Simulation summary

Q: What does MS2 give for tetragonal Ta3Si5 (P4/mmm) (at the lattice parameters of Ta3Ge5)?
A: The density of states within about 0.2 eV of the Fermi level is 0.775 states/eV per atom.

Q: What does DFT (PBEsol) give for HfMo2CN2 (P-3m1) (on the lattice of HfNb2CN2)?
A: The density of states within about 0.2 eV of the Fermi level is 0.547 states/eV per atom.

Q: What does PBE+D3(BJ) give for WS2 (P63/mmc) (-2% biaxial strain in the (0001) plane)?
A: The lowest optical phonon at the zone centre (negative if imaginary) is 30.69 cm⁻¹, the mean electronic relative permittivity is 11.52, the long-wavelength refractive index (mean over directions) is 3.394 and the birefringence (extraordinary less ordinary index) is -1.082.
Experimentally, WS2 (P63/mmc) has a size of the birefringence of 1.31 (roughly, optically negative, for light of 1,550 nm, by spectroscopic ellipsometry, on exfoliated multilayer flakes). Experimentally, unstrained WS2 (3R, R3m) has an electronic permittivity of 19 (in the basal plane, 298 K, derived from reflectance at 0.83 um). Experimentally, unstrained WS2 (P63/mmc) has a refractive index of 3.75 (at 1550 nm, in the basal plane, spectroscopic ellipsometry).

Q: What does PBE+U give for ilmenite-type manganese metastannate?
A: The lattice constant a is 5.437 Å and the lattice constant c is 14.74 Å.
As measured, it has a = 5.359, c = 14.505 Å (diffraction).

Task: estimate the DFT (PBEsol) result for a two-dimensional crystal of YTe2I2.
Answer: electron affinity 4.5 eV

Q: What does optB88-vdW give for trigonal Ti2Mo2CN3 (P3m1) (remark: doubtful: it includes the strain energy of another functional's geometry)?
A: The formation energy is -1.1 eV per atom.

Task: estimate the r2SCAN+D3(BJ)-ATM result for monoclinic AlGaV2Se8 (C2) (+1.5% biaxial strain parallel to (001)) (remark: doubtful: it includes the strain energy of another functional's geometry).
Answer: energy relative to the unstrained cell -1.037 meV/atom

Q: What does DFT (PBE) give for cubic Mn6AlGaC2 (Fm-3m)?
A: The volume is 11 Å³ per atom.

Task: estimate the PBEsol+D3 result for tetragonal CuGaS2 (copper gallium sulfide) (P4/mmm) (-2.4% axial strain in the [001] direction).
Answer: density of states within about 0.2 eV of the Fermi level 0.365 states/eV per atom and mean Fermi velocity 7.053 10⁵ m/s

Q: What does HSE06@PBE give for PCl3 (P63)?
A: The calculated smallest direct gap is 5.205 eV.

Q: What does PET-OMat-S (machine-learned potential) give for tetragonal Ti2MnIr (P4/mmm)?
A: The lowest optical phonon at the zone centre (negative if imaginary) is 162.4 cm⁻¹.

Q: What does PET-OMAD-S (machine-learned potential) give for trigonal HgZnSSe (P3m1)?
A: The lowest optical phonon at the zone centre (negative if imaginary) is 22.03 cm⁻¹.

Q: What does DFT (PBE) give for trigonal Fe3Co2Pd (P-3m1)?
A: The density of states within about 0.2 eV of the Fermi level is 1.076 states/eV per atom, the spin polarisation near the Fermi level is -74.60 % and the largest spin moment on one atom is 2.849 μB.

Q: What does PET-MAD-S 1.6 (machine-learned potential) give for Ru2Ni (P4/nmm)?
A: The volume is 13 Å³ per atom.

Task: estimate the RPBE result for tetragonal InGa2As3 (I-4m2) (-1.6% biaxial strain parallel to (001)).
Answer: energy relative to the unstrained cell 4.028 meV/atom and mean in-plane stress, positive in tension -1.465 GPa

Task: estimate the rSCAN result for cubic strontium titanate (remark: doubtful).
Answer: hole mass (harmonic mean over directions) 1.156 m_e